DFT results

compound  symmetry  experiment  functional  remark  result
monoclinic CuO(111) surface  -  CuO (C2/c): ionisation energy = 5.34 eV (photoemission threshold)  r2SCAN+U+rVV10  -  IP 5.35 eV
Pr2CuO4  Cmce  Pr2CuO4 (I4/mmm): ordered moment = 0.45 μB (single crystal, for Cu, 20 K, single-crystal neutron diffraction)  r²SCAN  4f moments left out  maximum local magnetic moment 0.51 Bohr magnetons; μ$_{0M}$ 0.00 T; energy gain of the FM state over the most stable alternative spin configuration -102 meV per magnetic atom
Ta$_5$Ni$_{13}$Pd$_2$  I4/m  -  r²SCAN  -  formation enthalpy -0.34 eV/atom
orthorhombic perovskite NaTaO$_3$  Pnma  volume = 11.74 Å³/atom (diffraction)  r²SCAN  -  mean atomic volume 11.7 Å³ per atom